Computed values

Calculations on Sc2Fe3Ir (R-3m) (++− spin pattern) with v2-sregTM yield a magnetization M of 0.32 Bohr magnetons per atom.

Calculations on Ti4CoCu8Al3 (P4/mmm) ((001) in-plane biaxial strain of +1.6%, no out-of-plane cell relaxation) with HSE06 hybrid DFT (remark: doubtful: the cells may be in different spin or electronic states, so their differences needn't come from the stated change) yield a magnetization M of 0.40 Bohr magnetons per atom.

With DFT-LDA, we obtain for PuPd2Si2 (I4/mmm) ((110)-plane biaxial strain: +2.4%) a magnetization M of 0.00 Bohr magnetons per atom.

With GGA-PBEsol, we obtain for K2BaIrO4 (I-4m2) a magnetization M of 0.00 Bohr magnetons per atom.

Calculations on ErAsO4 (I41/a) (on the lattice of GdAsO4) with GGA-PBEsol yield a magnetization M of 0.50 Bohr magnetons per atom.

With optPBE-vdW, we obtain for Sc5Co4Sn (P4/mmm) a magnetization M of 0.05 Bohr magnetons per atom.

Calculations on V2FeNi3 (P4/mmm) (cell parameters taken from Mn2FeNi3) with HSE06 hybrid DFT yield a magnetization M of 0.60 Bohr magnetons per atom.

With r2SCAN+D3(BJ), we obtain for V2Sn3Se10 (P-3m1) a magnetization M of 0.14 Bohr magnetons per atom.

With GGA-PBEsol, we obtain for Ni2Fe (P2/m) a magnetization M of 1.28 Bohr magnetons per atom. In experiments on Ni2Fe (alloy, Fm-3m), the saturation moment per atom is 1.444 μB (2 K, SQUID).

With PBEsol+SOC, we obtain for Li3NpS4 (Pmmm) a magnetization M of 0.22 Bohr magnetons per atom.

With HSE06 hybrid DFT, we obtain for HfTa2VO8 (C222) (P = 6 GPa) a magnetization M of 0.24 Bohr magnetons per atom.

With GGA-PBEsol, we obtain for Mg4ZrScFe2Rh8 (I4/mmm) a magnetization M of 0.52 Bohr magnetons per atom.

Calculations on TaMn4Au (F-43m) with DFT-LDA yield a magnetization M of 0.00 Bohr magnetons per atom.

With r2SCAN meta-GGA, we obtain for Pd6Ni (C2/m) a magnetization M of 0.45 Bohr magnetons per atom.

Calculations on Zr2MnNi2 (Immm) with SCAN yield a magnetization M of 0.69 Bohr magnetons per atom.

Calculations on Mg3ZnV2O8 (R-3m) (+2.4% uniaxial strain along [0001]) with PBEsol+SOC yield a magnetization M of 0.14 Bohr magnetons per atom.